{"formula": "Mn₂CoGe", "sg": "P4/mmm", "case": "+1.5% biaxial strain in the (001) plane", "xc": "DFT-HSE06", "remark": "doubtful: it relaxed to a cell whose proportions differ from the given one's by over 8%", "cell volume per atom [Å³ per atom]": 15.2}
{"formula": "pyrochlore La₂Sn₂O₇", "case": "+3% uniaxial strain along [110]", "xc": "DFT-r2SCAN", "cell volume per atom [Å³ per atom]": 14.2}
{"formula": "SnMn₂SeS₂", "sg": "C2/m", "xc": "DFT-PBEsol", "remark": "not the ground state", "cell volume per atom [Å³ per atom]": 17.4}
{"formula": "Ti₂SiPTe₂", "sg": "P4̄m2", "xc": "rVV10", "cell volume per atom [Å³ per atom]": 21.0}
{"formula": "NaCl-type InSb", "case": "at 1 GPa", "xc": "DFT (LDA)", "cell volume per atom [Å³ per atom]": 26.0, "lab value": "InSb (F-43m) at ambient pressure: volume 33.98 Å³/atom (diffraction)"}
{"formula": "Sc2ZrNiCu2Ga3", "sg": "Ima2", "xc": "SevenNet-0 (machine-learned potential)", "cell volume per atom [Å³ per atom]": 16.3}
{"formula": "MnFe₁₄Si", "sg": "Cmmm", "case": "+2.25% uniaxial strain along [100]", "xc": "DFT-PBEsol", "cell volume per atom [Å³ per atom]": 10.8}
{"formula": "In₄TeSeS₂", "sg": "P1", "xc": "rev-vdW-DF2", "cell volume per atom [Å³ per atom]": 30.1}